Computed values

When a (110)-oriented rocksalt BaS surface (Fm-3m, no. 225) (9.1 Å thick layer) is calculated with PBE0@PBE, the calculated Eg is 3.85 eV. In experiments on bulk BaS (NaCl type, Fm-3m), the band gap is 3.81 eV (single crystal, 2 K, indirect, X conduction band to Gamma valence band).
We ran HSE06@PBE on GaAl2Sb2As (Imm2, no. 44) and found that its calculated Eg is 1.15 eV.
We ran GGA-PBEsol on B-type Sc2O3 (C2/m) and found that its calculated Eg is 3.53 eV. As measured, Sc2O3 (Ia-3) has a band gap of 5.7 eV.
We ran r²SCAN on a (110)-oriented Co2Cu2Al surface (Imm2, no. 44) (8.3 Å thick layer) and found that its calculated Eg is 0.00 eV.
We ran GW (G0W0@PBE) on Na2SbPN4 (I-4, no. 82) and found that its calculated Eg is 3.76 eV.
When a sheet of In2SeS (P3m1) (4 layers) is calculated with PBEsol+D3(BJ), the calculated Eg is 0.71 eV.
We ran GGA-PBE on Ge3Si3N8 (P-6) and found that its calculated Eg is 2.97 eV.
When Cd3Hg2S3Se2 (R3m, no. 160) is calculated with PBE+D3(BJ), the calculated Eg is 0.00 eV.
We ran LDA on a (100)-oriented LaPd2Sb2 surface (P4/nmm, no. 129) (9.3 Å thick layer) and found that its calculated Eg is 0.00 eV. In experiments on bulk LaPd2Sb2 (P4/nmm), the band gap is 0 eV (a metal, no gap).
We ran GGA-PBEsol on the (100) surface of HfPtGe2 (Pmn21) (5.8 Å film) and found that its calculated Eg is 0.00 eV.
When SnPtSSe3 (C2/m, no. 12) is calculated with rev-vdW-DF2, the calculated Eg is 0.34 eV.
We ran GGA-PBEsol on the (11-20) surface of Al2B3As5 (R3m) (5.4 Å film) (remark: doubtful: the gap is so narrow that the bands may be crossed or inverted) and found that its calculated Eg is 0.13 eV.
We ran WC on a (10-10)-oriented hexagonal ZnS surface (9.8 Å thick layer) and found that its calculated Eg is 2.29 eV. When bulk ZnS (2H, P63mc) is measured, the band gap is 3.91 eV (2 K, gap at Gamma).
When SiC7 (P-43m) is calculated with GGA-PBEsol, the calculated Eg is 2.51 eV.
We ran HSE06@PBE on MgCd3S2Se2 (Cm, no. 8) and found that its calculated Eg is 2.06 eV.
We ran LDA on the (110) surface of zinc-blende CdTe (F-43m) (9.4 Å film) and found that its calculated Eg is 1.37 eV. In experiments on bulk CdTe (zinc blende, F-43m), the band gap is 1.5 eV.
When a (11-20)-oriented hexagonal diamond Si surface (9.5 Å film with H-terminated surfaces) is calculated with HSE06, the calculated Eg is 1.98 eV. Measurements on bulk Si (4-layer polytype, P63/mmc) find a band gap of 1.2 eV (optical transmission).
When TiBrCl (P4/nmm, no. 129) is calculated with HSE06, the calculated Eg is 3.34 eV.
We ran revTPSS on Ca9Sn2GeO3 (P-3m1, no. 164) and found that its calculated Eg is 0.00 eV.
We ran vdW-DF-cx on a (001)-oriented Al4GeO8 surface (C2/m, no. 12) (7.6 Å thick layer) and found that its calculated Eg is 1.73 eV.
We ran rev-vdW-DF2 on Te (P4/mmm, no. 123) and found that its calculated Eg is 0.00 eV. In experiments on Te (hexagonal, P3121), the band gap is 0.33 eV.
We ran HSE06@PBE on a (110)-oriented B3 BeS surface (5.2 Å thick layer) and found that its calculated Eg is 3.33 eV. As measured, bulk BeS (F-43m) has a band gap of 5.5 eV.
We ran r²SCAN on a (10-10)-oriented Cr2GaC MAX phase surface (P63/mmc, no. 194) (7.4 Å thick layer) and found that its calculated Eg is 0.00 eV. In the lab, bulk Cr2GaC (Cr2AlC type, P63/mmc) shows a band gap of 0 eV (a metal, no gap).
We ran GLLB-SC on a (110)-oriented chalcopyrite CuAlS2 surface (5.7 Å thick layer) and found that its calculated Eg is 2.61 eV. When bulk CuAlS2 (I-42d) is measured, the band gap is 3.5 eV (optical absorption and thermoreflectance).